{"formula": "PbTe", "case": "sheet", "xc": "SevenNet-l3i5 (machine-learned potential)", "remark": "without LO-TO splitting", "ω_max(Γ) [cm-1]": 118}
{"formula": "MoReS4", "case": "sheet, +1% uniaxial strain along a shortest lattice vector", "xc": "MACE-MPA-0 (machine-learned potential)", "remark": "without LO-TO splitting", "ω_max(Γ) [cm-1]": 438}
{"formula": "ZrO2", "sg": "P42/nmc, no. 137", "xc": "rigid-ion Morse (force field)", "remark": "doubtful: this method may have relaxed the cell to another structure than the given one; without LO-TO splitting", "ω_max(Γ) [cm-1]": 914, "experimental value": "highest zone-centre phonon 648 cm⁻¹ (tetragonal, powder, Raman spectroscopy)"}
{"formula": "W3Ni2", "sg": "P4/mmm, no. 123", "xc": "SevenNet-0 (machine-learned potential)", "remark": "without LO-TO splitting", "ω_max(Γ) [cm-1]": 239}
{"formula": "GeSi5", "sg": "Imm2, no. 44", "case": "under 8 GPa pressure", "xc": "GFN1-xTB (tight binding)", "remark": "without LO-TO splitting", "ω_max(Γ) [cm-1]": 504}
{"formula": "SnSiC2", "sg": "P-4m2", "case": "on the lattice of GeSiC2", "xc": "PBE", "remark": "without LO-TO splitting", "ω_max(Γ) [cm-1]": 838}
{"formula": "Hg2Zn2S3Se", "sg": "P3m1", "xc": "revPBE+D3(BJ)", "remark": "without LO-TO splitting", "ω_max(Γ) [cm-1]": 334}
{"formula": "GeSi3C", "sg": "R3m, no. 160", "xc": "MACE-MPA-0 (machine-learned potential)", "remark": "without LO-TO splitting", "ω_max(Γ) [cm-1]": 605}
{"formula": "B2 YRh", "sg": "Pm-3m, no. 221", "xc": "PBEsol", "remark": "without LO-TO splitting", "ω_max(Γ) [cm-1]": 146}
{"formula": "YMgGe", "sg": "Cmcm, no. 63", "xc": "MACE-MPA-0 (machine-learned potential)", "remark": "without LO-TO splitting", "ω_max(Γ) [cm-1]": 273}
{"formula": "alpha-Sn", "xc": "optB88-vdW", "remark": "without LO-TO splitting", "ω_max(Γ) [cm-1]": 175, "experimental value": "Sn (alpha-Sn, diamond structure, Fd-3m): highest zone-centre phonon 197 cm⁻¹ (film, Raman spectroscopy)"}
{"formula": "Ba2BiTaO6", "sg": "R-3, no. 148", "xc": "PBEsol", "remark": "without LO-TO splitting", "ω_max(Γ) [cm-1]": 761}
{"formula": "Hg2STe", "sg": "P3m1", "xc": "PET-OMat-S (machine-learned potential)", "remark": "without LO-TO splitting", "ω_max(Γ) [cm-1]": 217}
{"formula": "SnGeSe2", "sg": "Pmc21, no. 26", "case": "-4.5% uniaxial strain parallel to [100]", "xc": "LDA", "remark": "without LO-TO splitting", "ω_max(Γ) [cm-1]": 220}
{"formula": "InScAl2N4", "sg": "P-42m", "xc": "SevenNet-0 (machine-learned potential)", "remark": "without LO-TO splitting", "ω_max(Γ) [cm-1]": 662}
{"formula": "Li4Pd3AuPb4", "sg": "C222, no. 21", "xc": "SevenNet-0 (machine-learned potential)", "remark": "without LO-TO splitting", "ω_max(Γ) [cm-1]": 199}
{"formula": "MoSSe", "case": "two-dimensional (2D) nanosheet, isotropic in-plane strain of -1.5%", "xc": "Stillinger-Weber (force field)", "remark": "without LO-TO splitting", "ω_max(Γ) [cm-1]": 480}
{"formula": "Sn3SiC4", "sg": "P-43m", "xc": "PET-OMat-S (machine-learned potential)", "remark": "without LO-TO splitting", "ω_max(Γ) [cm-1]": 661}
{"formula": "SeS2", "sg": "C2, no. 5", "xc": "PBE+D3(BJ)", "remark": "without LO-TO splitting", "ω_max(Γ) [cm-1]": 435}
{"formula": "hcp Rb", "xc": "PET-OMAD-S (machine-learned potential)", "remark": "without LO-TO splitting", "ω_max(Γ) [cm-1]": 56}
{"formula": "BeZn2S2Te", "sg": "Imm2, no. 44", "xc": "PBE", "remark": "without LO-TO splitting", "ω_max(Γ) [cm-1]": 504}
{"formula": "GeSn2N4", "sg": "I-42d, no. 122", "case": "under 16 GPa pressure", "xc": "r²SCAN+rVV10", "remark": "without LO-TO splitting", "ω_max(Γ) [cm-1]": 816}
{"formula": "TeO3", "sg": "R-3c, no. 167", "xc": "MACE-MPA-0+D3(BJ) (machine-learned potential)", "remark": "without LO-TO splitting", "ω_max(Γ) [cm-1]": 771}
{"formula": "Bi2RuFeO6", "sg": "R3, no. 146", "xc": "MACE-MPA-0 (machine-learned potential)", "remark": "doubtful: the cell's symmetry or starting geometry may have kept it from a lower structure; without LO-TO splitting", "ω_max(Γ) [cm-1]": 394}